ScFePt$_{2}$ (space group #139) by r2SCAN => maximum magnetic moment on an individual atom 3.14 Bohr magnetons, saturation magnetisation μ_0M_s 0.59 T, Fermi-level spin polarization magnitude 42 %, energy of the lowest non-ferromagnetic order relative to the ferromagnetic state 78 meV per magnetic atom
NiPt (space group #164) by r2SCAN => maximum magnetic moment on an individual atom 1.11 Bohr magnetons, saturation magnetisation μ_0M_s 0.00 T, Fermi-level spin polarization magnitude 0.00 %, energy of the lowest non-ferromagnetic order relative to the ferromagnetic state -8 meV per magnetic atom; vs experimental value: Ni0.5Pt0.5 (alloy, Fm-3m): ordered moment 0.28 μB (for Ni, magnetic diffuse neutron scattering); NiPt (disordered, Fm-3m): saturation moment per atom 0.25 μB (disordered, vibrating sample magnetometer)